Computed values

PrNi$_5$ intermetallic [#191]
functional: vdW-DF3-opt2
remark: 4f moments left out
net magnetic moment μ: 0.23 μB per atom

CuAl2-type FeGe$_2$
functional: RPBE
remark: in its own antiferromagnetic order
net magnetic moment μ: 0.00 μB per atom

CoPS$_3$ [#12]
functional: PBE0
remark: in its own antiferromagnetic order
net magnetic moment μ: 0.00 μB per atom

Heusler SnMnNi$_2$ [#225]
functional: r²SCANh
net magnetic moment μ: 1.17 μB per atom
measured: saturation moment per atom 1.012 μB (saturation magnetisation)

VAu$_2$ intermetallic [#63]
functional: HSE06+D3
remark: in its own antiferromagnetic order
net magnetic moment μ: 0.00 μB per atom

alpha-MnS [#225]
functional: revTPSS
remark: in its own antiferromagnetic order
net magnetic moment μ: 0.00 μB per atom

uranium silicide U$_3$Si [#140]
functional: r²SCAN+rVV10
net magnetic moment μ: 0.38 μB per atom

Mn$_2$Ti Laves phase
functional: r²SCAN0
remark: in its own antiferromagnetic order
net magnetic moment μ: 0.00 μB per atom

Ba2GdInSe5 [Cmc21]
functional: vdW-DF2
remark: in its own antiferromagnetic order
net magnetic moment μ: 0.00 μB per atom

lead tantalum selenide PbTaSe$_2$ [#187]
functional: OFR2
net magnetic moment μ: 0.00 μB per atom

orthorhombic CrSmO$_3$
functional: LDA
remark: in its own antiferromagnetic order; 4f moments left out
net magnetic moment μ: 0.00 μB per atom

monoclinic MnCuO$_2$
functional: HSE06+D3
remark: in its own antiferromagnetic order
net magnetic moment μ: 0.00 μB per atom